18R-ZnS: calculated and measured properties

Lattice constant a. Calculations give 3.787 Å with DFT (PBEsol), 3.809 Å with DFT (r2SCAN) and 3.849 Å with DFT (PBE). Measurements give 3.82 Å (15R, hexagonal axes).

Lattice constant c. Calculations give 56.07 Å with DFT (r2SCAN), 56.64 Å with DFT (PBE) and 55.76 Å with DFT (PBEsol). Experiment gives 46.88 Å (15-layer polytype, single crystal, single-crystal X-ray diffraction), 46.8 Å (15R, hexagonal axes), 46.79 Å (SiC-type polytype, c = 46.79 A) and 46.84 Å (15R).